Simulation summary

Crystal & Symmetry & System & Functional & Remark & Result & measured \\
\hline
corundum-type vanadium(III) oxide & #167 & +2.4% uniaxial strain along [0001] & GGA-PBEsol & doubtful & volume 9.4 Å^3/atom & unstrained V2O3 (R-3c): volume = 9.91 Å³/atom (diffraction) \\
cubic BaFeO$_3$ & #221 & -1.2% biaxial strain in the (111) plane & r²SCAN-L & - & net magnetization 0.71 μB per atom & unstrained BaFeO3 (cubic perovskite, Pm-3m): saturation moment per atom = 0.7 μB (powder, in a saturating field, magnetisation) \\
tetragonal PdNi$_2$Tl & #123 & - & HSE03 & doubtful & lowest zone-centre optic mode frequency (negative when imaginary) 83.42 cm-1 & - \\
trigonal HgP$_2$ & #164 & - & rVV10 & - & bulk modulus B$_0$ 32 GPa & - \\
rhombohedral ordered Cd$_{0.5}$Zn$_{0.5}$S & #160 & +4.5% shear strain between [0001] and [11-20] & HISS & - & calculated direct band gap 2.891 eV; strain energy per atom 3.043 meV per atom; shear stress 0.975 GPa & - \\
orthorhombic In$_2$Te & #63 & +1% biaxial strain in the (100) plane & PET-OMAD-S (machine-learned potential) & - & volume 29.4 Å^3/atom & - \\
monoclinic InCu$_3$S$_2$ & #12 & - & HSE & - & calculated band gap 1.08 eV & - \\
rhombohedral NaTe & #160 & - & GLLB-SC & - & calculated band gap 0.90 eV & - \\
monoclinic CuHg$_2$GaTe$_3$S & #8 & - & HISS+SOC & - & volume 28.2 Å^3/atom & - \\
β-tellurium trioxide & - & at 8 GPa & PET-OMat-S+D3(BJ) (machine-learned potential) & - & κ$_l$,avg (300 K) 60.95 W m⁻¹ K⁻¹; lattice thermal conductivity perpendicular to the c axis at 300 K 52.58 W m⁻¹ K⁻¹; lattice thermal conductivity parallel to c (300 K) 77.70 W m⁻¹ K⁻¹; average lattice thermal conductivity of the isotopically pure crystal at 300 K 63.42 W m⁻¹ K⁻¹ & - \\
trigonal W$_2$SnS$_4$Se$_2$ & #156 & - & rVV10 & - & formation energy -0.48 eV per atom & - \\
tetragonal Sr$_2$HfS$_4$ & #139 & - & r²SCAN+rVV10 & - & calculated band gap 0.90 eV & - \\
orthorhombic PtCs₂Cl₂Br₂ & Pmm2 & - & rev-vdW-DF2 & - & bulk modulus B$_0$ 12 GPa & - \\
Cd2SiTe4 & I-42m & - & r²SCAN+D4 & doubtful & conduction-band effective mass 0.84 m₀ & - \\
tetragonal ordered PbS$_{0.25}$Se$_{0.5}$Te$_{0.25}$ & #123 & -0.5% biaxial strain in the (001) plane & AM05 & - & volume 29.1 Å^3/atom & - \\
trigonal Al$_3$BN$_3$P & #156 & - & r²SCAN & - & volume 10.9 Å^3/atom & - \\
CdZn3S4 & P-4m2 & - & WC & - & volume 20.5 Å^3/atom & - \\
hexagonal V$_4$AgCuC$_2$ & #187 & - & PET-MAD-S 1.6 (machine-learned potential) & without LO-TO splitting & highest-frequency Γ mode without LO–TO splitting 719 cm-1 & - \\
tetragonal RuPt & #123 & +2.25% shear strain between [100] and [001] & GAM & without LO-TO splitting & highest-frequency Γ mode without LO–TO splitting 215 cm-1 & - \\
orthorhombic Sc$_2$Ni$_2$Si & #71 & -2.25% biaxial strain in the (001) plane, other dimensions held & HSE12s & - & calculated band gap 0.00 eV & - \\
tetragonal CaAu$_4$Ag$_2$ & #139 & - & WC & - & DOS within ~0.2 eV of E$_F$ 0.310 states/eV per atom & - \\
monoclinic Nb$_2$O$_5$ (niobium(V) oxide) & #12 & - & DFT-LDA & - & average ε$_∞$ 4.339; direction-averaged n(0) 2.083 & Nb2O5 (B, C2/c): refractive index = 2.64 (at 632.8 nm) \\
tetragonal RbNa$_2$TaSe$_4$ & #121 & at 4 GPa & r²SCAN & - & lattice parameter a 7.317 Å; lattice parameter c 8.191 Å; D$_{calc}$ 4.757 g/cm³; average nearest-neighbour interatomic distance 2.608 Å; d$_{min}$(Na–first shell) 2.757 Å; longest Na bond length in the first coordination shell 2.757 Å & - \\
tetragonal Nb$_2$Te & #129 & - & HSE06+D3(BJ) & - & volume 19.6 Å^3/atom & - \\